Within DFT-PBEsol, AgLi2PS4 in I-42m (+2.25% shear strain between [100] and [001]) is found to have a calculated min. direct gap of 2.414 eV.
V$_3$Ag in No. 223 was studied in DFT-PBEsol, where its total magnetic moment per atom equals 0.24 μB per atom.
hcp Fe was studied in EAM (force field), where its minimum optical phonon frequency ω$_{min}$ at the Γ point (imaginary modes negative) equals 108.0 cm-1.
Pb2Zn3Se3Te2 in R3m was studied in vdW-DF-cx, where its formation energy per atom equals -0.32 eV/atom.
Within DFT-r2SCAN, Y$_2$Sc$_3$N$_5$ in No. 160 (remark: without LO-TO splitting) is found to have an ω$_{max}$(Γ) of 693 cm-1.
LuMoN$_3$ in No. 63 was studied in DFT-r2SCAN (remark: without LO-TO splitting), where its ω$_{max}$(Γ) equals 936 cm-1.
In experiments on KLiSO4 (II, P63), the size of the birefringence is 0.0006 (at 546.1 nm). In experiments on KLiSO4 (P63), the refractive index is 1.4697 (single crystal, at 656 nm, in the basal plane). Within DFT-PBEsol, KLiSO$_4$ in No. 216 is found to have a minimum optical phonon frequency ω$_{min}$ at the Γ point (imaginary modes negative) of -119.1 cm-1, an average ε$_∞$ of 2.127, a polarization-averaged long-wavelength refractive index of 1.459 and a birefringence n$_∥$ − n$_⊥$ relative to the optic axis of 0.000.
In experiments on unstrained Ti3Cu4 (I4/mmm), the volume is 13.86 Å³/atom (diffraction). Ti3Cu4 in I4/mmm (-1% uniaxial strain along [001]) was studied in DFT-HSE06, where its atomic volume equals 13.8 A^3/atom.
Within DFT-r2SCAN, SnPb$_3$S$_2$Se$_2$ in No. 8 is found to have a formation energy per atom of -0.61 eV/atom.
BaPbIn$_2$N$_2$ in No. 74 was studied in PET-OMAD-S (machine-learned potential), where its minimum optical phonon frequency ω$_{min}$ at the Γ point (imaginary modes negative) equals -216.0 cm-1.
Ag2ZnSiO4 in Pc (+3% biaxial strain in the (001) plane) was studied in DFT-HSE06 (remark: without LO-TO splitting), where its ω$_{max}$(Γ) equals 913 cm-1.
Within SevenNet-l3i5 (machine-learned potential), BaCdPt$_2$Ga in No. 119 is found to have an atomic volume of 23.2 A^3/atom.
Within DFT-r2SCAN, GaB$_2$NSb$_2$ in No. 156 (remark: without LO-TO splitting) is found to have an ω$_{max}$(Γ) of 851 cm-1.
Be$_4$HgS$_5$ in No. 160 was studied in DFT-PBEsol, where its electron band mass equals 0.46 m0.
Na$_2$YBiTe$_3$Se in No. 6 (-1% biaxial strain in the (010) plane) was studied in DFT-PBEsol, where its minimum optical phonon frequency ω$_{min}$ at the Γ point (imaginary modes negative) equals 39.79 cm-1, its average ε$_∞$ equals 9.662 and its polarization-averaged long-wavelength refractive index equals 3.108.
CaScAu$_2$Ga$_2$ in No. 164 (at 8 GPa) was studied in vdW-DF3-opt1, where its atomic volume equals 17.9 A^3/atom.